According to HSE06, an O atom occupying a N lattice site (ON) (next to 6 Al) in ScAl$_3$N$_4$ (Pm-3m) (25% O) (remark: doubtful) has a net spin magnetization integrated over the cell of 0.334 μB and a maximum atom-resolved spin moment of 0.033 μB.
At the PBE level, W$_2$MoSi$_6$ (C222) (remark: without LO-TO splitting) shows a highest-frequency Γ mode without LO–TO splitting of 412 cm-1.
According to LDA, Ni$_3$TeP$_3$Cl$_3$ (R3) (remark: doubtful: it includes the strain energy of another functional's geometry) has a formation energy of -0.27 eV/atom.
At the PBEsol level, a F atom occupying an O lattice site (FO) in rutile (titanium(IV) oxide) (1 in 16) (remark: doubtful) shows a net spin magnetization integrated over the cell of 0.270 μB and a maximum atom-resolved spin moment of 0.034 μB.
According to PBEsol, the (110) surface of zinc-blende GaP (F-43m) (9.7 Å film) has an ionization energy of 5.34 eV. When it is measured, the ionisation energy is 6.01 eV ((110) face).
According to PBEsol, Sb substituting for Si (site 4 of 5) in Sn3Si5 (R3m) (under +1.6% of biaxial strain in the (0001) plane, 1 in 20) has a density of electronic states g(E) within roughly 0.4 eV on either side of the Fermi level of 0.105 states/eV per atom.
At the PBE level, a (110) slab of BeZnSe$_2$ (I-42d) (9.7 Å film) shows a surface energy γ of 0.38 J/m^2.
According to PBE, the (11-20) surface of 2H-SiC (P63mc) (4.6 Å film, hydrogen-capped) has an EA of 1.79 eV.
According to LDA, a (110) slab of PbSn$_4$Se$_5$ (I4/mmm) (9.0 Å film) has an ionization energy of 4.25 eV.
According to PBE+D3(BJ), a Ga atom occupying a Ge lattice site (GaGe) (site 1 of 2) in GeSe$_2$ (germanium(IV) selenide) (Fdd2) (1 in 12) (remark: doubtful: it includes the strain energy of another functional's geometry) has a substitution energy E$_{sub}$ of 0.52 eV.
According to PBE, a (010) slab of SrPb (Cmcm) (12.2 Å film) has a WF of 2.28 eV.
At the PBEsol level, a (100) slab of AlGaN$_2$ (Pca2$_1$) (8.2 Å film) (remark: doubtful: it includes the strain energy of another functional's geometry) shows a surface energy γ of 1.99 J/m^2.
At the r2SCAN+D3(BJ) level, a two-dimensional (2D) nanosheet of HfSSe (Cm) (2 layers) shows an EA of 4.99 eV.
According to HSE06@PBE, a neutral Zr-on-Ge antisite (site 2 of 2) in HfZrGe2O8 (I-4) (24-atom cell) has a computed largest eigenvalue gap in the neighborhood of the Fermi level of 5.934 eV and a computed HOMO-LUMO gap of 5.934 eV.
According to r2SCAN, a (010) slab of MgZn$_3$O$_4$ (Cm) (4.9 Å film) has a surface energy γ of 1.29 J/m^2.
At the r2SCAN level, CsSnI$_2$Br perovskite (P4/mmm) shows a crystallographic density D$_x$ of 4.257 g cm⁻³, an avg. NN distance r$_{NN}$ of 3.272 Å, an a of 6.263 Å, a unit-cell edge length c of 5.820 Å, a mean separation ⟨d⟩ between iodine and its 2 closest neighbors of 3.132 Å and a mean separation ⟨d⟩ between bromine and its 2 closest neighbors of 2.910 Å.
According to PBEsol, a neutral C vacancy (next to 4 V and 2 Zr) in ZrVC2 (P4/mmm) (under +1.5% of biaxial strain in the (001) plane, 32-atom cell, from the pure elements) has a formation energy E$_f$ of -1.50 eV.
According to r2SCAN, HfZrSi$_2$O$_8$ (I-4) has a V/N of 9.8 Å³/atom.
According to PET-OMAD-S (machine-learned potential), InAl$_3$C$_3$ (P-6m2) has a VRH shear modulus G of 37.06 GPa, an isotropic Young's modulus in the Voigt–Reuss–Hill (VRH) scheme of 101.3 GPa, an elastic constant C$_{11}$ of 209.7 GPa, an elastic constant C$_{12}$ of 135.8 GPa, an elastic constant C$_{13}$ of 43.75 GPa and an elastic constant C$_{33}$ of 277.9 GPa.
According to PW91, Ti2SiGe (C2/m) (remark: doubtful: it includes the strain energy of another functional's geometry) has a formation energy of -0.47 eV/atom.
According to PBEsol, InAlNSb (P3m1) has a V/N of 21.2 Å³/atom.
At the LAK level, a F atom occupying an O lattice site (FO) (6-fold site) in Sr$_2$ZrRuO$_6$ (I4/m) (16.7% F) shows a density of electronic states g(E) within roughly 0.4 eV on either side of the Fermi level of 0.161 states/eV per atom, a spin polarization ratio near the Fermi energy of -80.90 %, a net spin magnetization integrated over the cell of 1 μB and a maximum atom-resolved spin moment of 0.824 μB.
At the revPBE level, SiGe$_3$O$_8$ (C2) shows an average electron effective mass of 0.54 m_e.
According to PBE, the (11-20) surface of Sr2AgAuBi2 (P-6m2) (9.8 Å film) has an EA of 3.57 eV.
At the PBE+D3(BJ) level, a two-dimensional (2D) nanosheet of TaMoSe$_4$ (Pmmn) (1 layer) shows a WF of 5.39 eV.
According to SCAN, a neutral Nb-on-Mo antisite in NbMoS4 (P-6m2) (24-atom cell) (remark: doubtful) has a density of electronic states g(E) within roughly 0.4 eV on either side of the Fermi level of 0.464 states/eV per atom.
According to HSE06@PBE, a (100) slab of SnSi$_2$Ge$_3$ (I-4m2) (4.1 Å film, hydrogen-capped) has a computed energy gap of 2.12 eV.
According to PBEsol, Fe$_6$Ni$_2$AsP$_3$ (Pm) has a net magnetization of 0.63 Bohr magnetons per atom.
According to PBEsol, a Co atom occupying a Mn lattice site (CoMn) (3-fold site) in Mn$_2$RuPtP$_2$ (Pmn2$_1$) (25% Co) has an a of 3.575 Å, a length of lattice vector b of 6.050 Å, a unit-cell edge length c of 7.193 Å, an average distance from the dopant site to its 3 nearest neighbors of 2.286 Å and a change in average atomic volume of -0.867 %.
According to PBEsol, a (11-20) slab of BaNa$_2$S$_2$ (P-3m1) (11.4 Å film) has an EA of 2.02 eV.
According to LDA, a Sn atom occupying a Si lattice site (SnSi) (site 5 of 5) in Co$_4$NiSi$_{10}$ (R-3m) (3.33% Sn) has a density of electronic states g(E) within roughly 0.4 eV on either side of the Fermi level of 0.269 states/eV per atom.
According to PBE, Bi substituting for Zn in MgZnSn2O6 (R3) (1 in 4) (remark: doubtful: it includes the strain energy of another functional's geometry) has a substitution energy E$_{sub}$ of 2.32 eV.